DFT results

Formula & Symmetry & System & Method & Mean atomic volume [Å³/atom] & expt. \\
\hline
C15 Ni2Sc & - & ε_biax = -1% in the (001) plane & PBE & 14 & unstrained Ni2Sc (Fd-3m): volume 13.84 Å³/atom (diffraction) \\
AgTi & Pm-3m & - & SevenNet-l3i5 (machine-learned potential) & 18 & AgTi (P4/mmm): volume 17.17 Å³/atom (diffraction) \\
ε-indium monoselenide & - & - & SevenNet-0+D3(BJ) (machine-learned potential) & 30 & - \\
Zn5Pt6FeB3 & Cmcm & - & PBE & 14 & - \\
Ba2TiSnO6 & Fm-3m & +1.6% biaxial strain in the (001) plane & rigid-ion Morse (force field) & 14 & - \\
hcp hafnium & P63/mmc & +1% strain applied along the [11-20] axis & PET-OMAD-S (machine-learned potential) & 22 & unstrained Hf (P63/mmc): volume 22.35 Å³/atom (diffraction) \\
Cu3Au-type Cu3Pd & - & - & WC & 12 & volume 12.56 Å³/atom (diffraction) \\
InVSe4 & P21/c & - & PBEsol & 21 & - \\
pre-perovskite lead titanium oxide & I4/m & ε_biax = +2.25% in the (001) plane & PBE & 16 & unstrained PbTiO3 (I4/m): volume 14.65 Å³/atom (293 K, diffraction) \\
SnIn5 & R32 & ε_biax = +2% in the (0001) plane & PBE+SOC & 28 & - \\
Ti2CaPbO6 & P4/mmm & - & MACE-MPA-0 (machine-learned potential) & 12 & - \\
Ti2ZrPb3O9 & P-3m1 & - & vdW-DF-cx & 13 & - \\